Computed values

NbSSe, 2D slab, biaxially strained in plane by +2% by DFT (LDA) → density of states within about 0.2 eV of the Fermi level 0.946 states/eV per atom
L10 CoNi [P4/mmm] by vdW-DF-cx → density of states within about 0.2 eV of the Fermi level 1.122 states/eV per atom, mean Fermi velocity 3.351 10⁵ m/s, spin polarisation near the Fermi level -73.09 %, largest spin moment on one atom 1.608 μB [measured: CoNi (alloy, Fm-3m): ordered moment 1.8 μB (for Co, neutron diffuse scattering)]
HfMo2Si2 [I4/mmm], same cell size and shape as HfNi2Si2 by DFT (LDA) → density of states within about 0.2 eV of the Fermi level 0.805 states/eV per atom
As3GaPSb3 [Pmm2] by DFT-PBE → density of states within about 0.2 eV of the Fermi level 0.226 states/eV per atom
BiCa2O6Ta [P4/mmm] by AM05 → density of states within about 0.2 eV of the Fermi level 0.110 states/eV per atom
TiN [Fm-3m], on the lattice of HfN by DFT-PBE → density of states within about 0.2 eV of the Fermi level 0.574 states/eV per atom, mean Fermi velocity 5.562 10⁵ m/s, shear modulus (Hill average) 91.93 GPa, Young's modulus (Hill average) 212.6 GPa, elastic constant C11 178.4 GPa, elastic constant C12 65.30 GPa [measured: unstrained TiN (cubic, Fm-3m): shear modulus 192 GPa, Young's modulus 370 GPa]
N3Nb2Zr [I4/mmm] by optB88-vdW → density of states within about 0.2 eV of the Fermi level 0.414 states/eV per atom
S4Se2V3 [P-3m1], +1.5% [11-20] uniaxial strain, lateral dimensions fixed by PBE+D2 (remark: doubtful) → density of states within about 0.2 eV of the Fermi level 0.741 states/eV per atom
Al2CuPd [P-3m1] by DFT-PBE → density of states within about 0.2 eV of the Fermi level 0.463 states/eV per atom, mean Fermi velocity 8.061 10⁵ m/s
L1₀-ordered AgAu, -1.5% uniaxial strain parallel to [100] by DFT (LDA) → density of states within about 0.2 eV of the Fermi level 0.286 states/eV per atom, mean Fermi velocity 12.39 10⁵ m/s
InC [Fm-3m], on the lattice of InN by DFT-PBEsol → density of states within about 0.2 eV of the Fermi level 0.475 states/eV per atom, mean Fermi velocity 8.336 10⁵ m/s, shear modulus (Hill average) 78.82 GPa, Young's modulus (Hill average) 209.2 GPa, elastic constant C11 357.4 GPa, elastic constant C12 124.2 GPa
NbS5SeW2, 2D slab by GFN1-xTB (tight binding) → density of states within about 0.2 eV of the Fermi level 0.630 states/eV per atom